- tetragonal PbSrHf2O6 in #123: GGA-PBEsol mean atomic volume 14 Å3/atom
- cubic MgCu4Sn in #216: optB88-vdW (remark: doubtful: it includes the strain energy of another functional's geometry) formation enthalpy -0.1 eV atom⁻¹
- tetragonal MoRu2Co in #123, on the lattice of NbRu2Co: GGA-PBE density of states within about 0.2 eV of the Fermi energy 0.928 states/eV per atom, Fermi velocity averaged over the Fermi surface 3.795 10⁵ m/s, G_VRH 141.2 GPa, Young's modulus E in the Hill approximation 354.3 GPa, elastic stiffness constant C11 380.4 GPa, elastic stiffness constant C12 161.7 GPa
- tetragonal Co2FeIn in #123: MACE-MPA-0 (machine-learned potential) mean atomic volume 13 Å3/atom; vs measured: Co2FeIn (Fm-3m): volume 11.67 Å³/atom (diffraction)
- tetragonal ordered Hf0.25Zr0.75O2 in #111: HSE06@PBE theoretical direct band gap 6.241 eV
- MoSe2, sheet: r²SCAN IP 5.5 eV
- tetragonal ordered Y3Ga0.5Al0.5C in #123: PET-OMat-S (machine-learned potential) (remark: without LO-TO splitting) ω_max(Γ) 505 cm^-1
- calcite-type gallium orthoborate: PET-MAD-S 1.6 (machine-learned potential) mean atomic volume 9 Å3/atom; vs measured: volume 8.53 Å³/atom (100 K, diffraction)
- monoclinic MgMnGe2N4 in #8: MACE-MPA-0 (machine-learned potential) (remark: not the ground state; without LO-TO splitting) ω_max(Γ) 826 cm^-1
- iron monosulfide, free-standing 2D crystal, +1.5% uniaxial strain in its plane, at right angles to a shortest lattice vector: GGA-PBEsol density of states within about 0.2 eV of the Fermi energy 0.501 states/eV per atom, strain energy 0.649 meV atom⁻¹, in-plane uniaxial stress (+ tensile, − compressive) 0.655 N/m
- wurtzite AlSb in P63mc: HSE06@PBE theoretical direct band gap 1.598 eV; vs measured: AlSb (zincblende, F-43m): smallest direct gap 2.22 eV
- monoclinic ordered Ga0.5Al0.5Sb in #6, +1.6% uniaxial strain along [010], other dimensions held: HSE06@PBE theoretical direct band gap 0.929 eV